Simulation summary

PBE+U gives monoclinic Sr₂MnP₂O₉ [#11] a volume of 13 Å³/atom.
DFT (PBE) predicts that InBP2 [R3m] has a volume of 19 Å³/atom.
PBEsol+D3(BJ) predicts that trigonal InGa₃Te₂Se₂ [#156] (+2% biaxial strain in the (0001) plane) has a volume of 27 Å³/atom.
SevenNet-l3i5+D3(BJ) (machine-learned potential) predicts that trigonal HfZrS₄ [#164] has a volume of 22 Å³/atom.
MACE-MPA-0 (machine-learned potential) predicts that rhombohedral Ni₄GeSi₃ [#146] (+1.2% uniaxial strain along [1-100]) has a volume of 12 Å³/atom.
GFN1-xTB (tight binding) predicts that monoclinic TaW₇ [#10] (-1.5% uniaxial strain along [001]) has a volume of 17 Å³/atom.
SCAN predicts that monoclinic Ge₆SeTe₅ [#8] (-2% biaxial strain in the (001) plane) has a volume of 26 Å³/atom.
DFT (PBEsol) gives Pb2In [I4/mmm] a volume of 29 Å³/atom.
SevenNet-0 (machine-learned potential) gives monoclinic In₂AlGaO₆ [#8] (-1.5% biaxial strain in the (100) plane) a volume of 12 Å³/atom.
GFN1-xTB (tight binding) gives monoclinic Ge₅Si₁₁ [#6] (-1% biaxial strain in the (001) plane) a volume of 22 Å³/atom.
PET-OMat-S (machine-learned potential) gives monoclinic InScN₂ [#8] a volume of 15 Å³/atom.
PET-MAD-S 1.6+D3(BJ) (machine-learned potential) gives monoclinic In₃Ga₂Sb₅ [#8] (+1.2% uniaxial strain along [100]) a volume of 32 Å³/atom.
vdW-DF2 gives cubic RuCuAl [#216] (+3% biaxial strain in the (111) plane) a volume of 17 Å³/atom.
DFT-LDA predicts that rhombohedral BiAlO3 [R3c] has a volume of 11 Å³/atom.
DFT (PBE) predicts that WC-type CrC [#187] (-1% biaxial strain in the (0001) plane) has a volume of 8 Å³/atom.
PBE+D3(BJ) predicts that trigonal WSSe [#164] (+0.75% uniaxial strain along [11-20]) has a volume of 19 Å³/atom.
DFT-LDA predicts that hexagonal Ag₃Sn [#187] (at 7.5 GPa) has a volume of 17 Å³/atom. In the lab, Ag3Sn (Pmmn) at ambient pressure shows a volume of 18.49 Å³/atom (diffraction).
MACE-MPA-0+D3(BJ) (machine-learned potential) predicts that wurtzite CdTe [#186] has a volume of 35 Å³/atom. Experimentally, CdTe (F-43m) has a volume of 34.01 Å³/atom (diffraction).
SevenNet-0 (machine-learned potential) gives Ir2PtNiAl4 [Pm] a volume of 14 Å³/atom.
DFT (PBEsol) predicts that 2H-CuInO₂ [#194] has a volume of 14 Å³/atom. When CuInO2 (R-3m) is measured, the volume is 13.60 Å³/atom (diffraction).
rev-vdW-DF2 predicts that triclinic Sn₃SeO₆ [#2] (+1.6% biaxial strain in the (001) plane) has a volume of 17 Å³/atom.
PW91 predicts that auricupride (AuCu₃) has a volume of 14 Å³/atom. In the lab, AuCu3 (Pm-3m) shows a volume of 13.08 Å³/atom (diffraction).
DFT (PBEsol) predicts that trigonal Ag₂CuAl [#156] (-0.8% uniaxial strain along [11-20]) has a volume of 15 Å³/atom.
PBE+U predicts that cubic YMn₄Ni₃O₁₂ [#204] has a volume of 10 Å³/atom.